Computed values

## Mg6Te5Se (C2/m), -3.6% uniaxial deformation along [010], cell otherwise fixed
SevenNet-l3i5 (machine-learned potential) results
energy relative to the unstrained cell: 9.426 meV/atom
uniaxial stress, positive in tension: -3.357 GPa

## C6H6AlIO2 (P-1)
rev-vdW-DF2 results
computed band gap: 3.07 eV

## anti-CdCl2-type Cs2O, (0001) biaxial strain, ε = -1.5%
r2SCAN+D3(BJ) results
energy relative to the unstrained cell: 1.331 meV/atom
mean in-plane stress, positive in tension: -0.413 GPa

## Sr2CoZnO2S2 (P3m1)
r2SCAN meta-GGA results
magnetic moment: 0.37 μB/atom

## SrPd2In (Pmma)
r2SCAN meta-GGA results
density of states within about 0.2 eV of the Fermi level: 0.378 states/eV per atom

## Ti2Fe2Rh2AlGa (P-4m2)
DFT (PBEsol) results
remark: without LO-TO splitting
highest zone-center phonon: 391 cm-1

## CuMn2NbO6 (R3)
vdW-DF-cx results
hole mass (harmonic mean over directions): 3.930 m_e
largest spin moment on one atom: 4.321 μB

## NbIrGa5 (P4/mmm)
r2SCAN meta-GGA results
density of states within about 0.2 eV of the Fermi level: 0.449 states/eV per atom

## V3Mo3Ge2 (Pmm2)
r2SCAN meta-GGA results
density: 8.572 g/cm³
mean distance to the nearest neighbour: 2.479 Å
lattice constant a: 4.794 Å
lattice constant b: 4.908 Å
lattice constant c: 4.824 Å
mean distance from the Mo site to its 14 nearest neighbours: 2.813 Å

## Li2Ta2SeTe3 (P3m1), P = 4 GPa
HSE06 hybrid DFT results
lattice constant a: 3.603 Å
lattice constant c: 14.16 Å
density: 8.734 g/cm³
mean distance to the nearest neighbour: 2.698 Å
shortest distance from Ta to its first shell of neighbours: 2.619 Å
longest distance from Ta to its first shell of neighbours: 2.754 Å

## NpGa3 (P4/mmm), +2.25% uniaxial strain along [110]
optB86b-vdW results
remark: not the ground state
magnetic moment: 0.00 μB/atom

## CuS (C2/m)
DFT (PBEsol) results
volume: 14.8 Å³/atom
lab value: CuS (P63/mmc): volume = 16.82 Å³/atom (55 K, diffraction)

## W5Ta (P4/mmm), +2% biaxial strain in the (001) plane, other dimensions held
DFT (PBEsol) results
density of states within about 0.2 eV of the Fermi level: 0.400 states/eV per atom
energy relative to the unstrained cell: 26.37 meV/atom
mean in-plane stress, positive in tension: 12.80 GPa

## Kr (Fm-3m), at 8 GPa
BEEF-vdW results
computed smallest direct gap: 8.141 eV
lab value: Kr (solid, Fm-3m) at ambient pressure: band gap = 11.61 eV

## CaRhF6 (R-3m)
TM results
magnetic moment: 0.12 μB/atom

## Ba4TiRu3O12 (R-3m)
r2SCAN meta-GGA results
largest spin moment on one atom: 1.138 μB